Calculated properties

- Cd5SSe4 (R3m), +2% biaxial strain in the (001) plane: rSCAN harmonic average of the effective mass of holes over crystal directions 0.278 m_0, strain energy per atom 6.155 meV atom⁻¹, mean in-plane stress σ_∥ (positive = tensile) 1.725 GPa
- SnSiO4 (F-43m): PBEsol (remark: without LO-TO splitting) ω_max(Γ) 1080 cm⁻¹
- trigonal TiSn₂S₅Se (P3m1): rev-vdW-DF2 atomic volume 22.2 Å^3/atom
- rhombohedral YSr₃Si₈ (R32): r2SCAN atomic volume 22.6 Å^3/atom
- orthorhombic NbTaN₂ (Ama2), biaxial ε_∥ = -1.6%, (100) plane: PBE lattice constant a 5.816 Å, length of lattice vector b 5.816 Å, unit cell dimension c 10.08 Å, calculated density 11.76 g/cm³, mean NN distance 2.215 Å, shortest bond length from Ta to its first coordination sphere 2.211 Å
- orthorhombic Cu₂Mn (Pnma): PBE lattice constant a 5.223 Å, length of lattice vector b 3.663 Å, unit cell dimension c 7.889 Å, calculated density 8.010 g/cm³, mean NN distance 2.561 Å, shortest bond length from Mn to its first coordination sphere 2.525 Å
- β-Si₃N₄ (P6₃/m), under uniaxial strain of +2.4% in the [1-100] direction: PBE (remark: doubtful) average electron effective mass 0.51 m_0; vs experiment: Si3N4 (amorphous): electron mass = 0.5 m_e (film, approximate value)
- Mo3WSe8 (Imm2): GFN1-xTB (tight binding) harmonic average of the effective mass of holes over crystal directions 0.982 m_0
- monoclinic Ni₂Co₂GeSi₃ (Pm), biaxial ε_∥ = -1%, (001) plane: vdW-DF atomic volume 12.9 Å^3/atom
- orthorhombic TiZr₃O₈ (Amm2), under uniaxial strain of -0.5% in the [100] direction: optB88-vdW average electron effective mass 2.38 m_0
- D022 Al₃Ti, biaxial ε_∥ = -1.5%, (001) plane: PBEsol lattice constant a 3.763 Å, unit cell dimension c 8.607 Å, calculated density 3.509 g/cm³, mean NN distance 2.661 Å, shortest bond length from Al to its first coordination sphere 2.661 Å, longest Al–X distance (X = first-shell neighbor) 2.858 Å; vs experiment: unstrained Al3Ti (I4/mmm): a = 3.846, c = 8.607 Å, density = 3.4 g/cm³
- L12 Cu₃Au: PBEsol DOS near E_F (about ±0.2 eV) 0.285 states/eV per atom, mean carrier speed at the Fermi energy 8.274 10⁵ m/s
- Cu3Au-type ZnPt₃: PBEsol atomic volume 14.5 Å^3/atom; vs experiment: volume = 14.75 Å³/atom (diffraction)
- rhombohedral GeSb₂Te₄ (R-3m), biaxial ε_∥ = +1%, (0001) plane: WC strain energy per atom 1.147 meV atom⁻¹, mean in-plane stress σ_∥ (positive = tensile) 0.552 GPa
- PtCoOSe (R3m): CHGNet 0.3.0 (machine-learned potential) atomic volume 14.8 Å^3/atom
- cubic Sn₃Si₅ (P-43m), under uniaxial strain of -2.4% in the [111] direction: PBEsol atomic volume 24.7 Å^3/atom
- Al3PAs2 (Cm): PET-MAD-S 1.6+D3(BJ) (machine-learned potential) bulk modulus B 73 GPa
- HfTi7Si8 (Pmmm): PBEsol atomic volume 14.5 Å^3/atom
- monoclinic ScGaIn₄N₆ (Cm): PBEsol theoretical direct gap E_g,dir 0.927 eV
- trigonal PtPdTe₂ (P-3m1): revPBE atomic volume 22.5 Å^3/atom
- orthorhombic TiBaO₃: PBEsol (remark: without LO-TO splitting) ω_max(Γ) 520 cm⁻¹; vs experiment: highest zone-centre phonon = 532 cm⁻¹ (Raman scattering)
- GaTe, 2D slab: PW91 harmonic average of the effective mass of holes over crystal directions 2.248 m_0
- monoclinic SnZrS₂Se₂ (Pm): LDA theoretical energy gap 0.00 eV
- orthorhombic Ti₂CN (Pmm2), under uniaxial strain of -0.8% in the [010] direction: r2SCAN atomic volume 10.2 Å^3/atom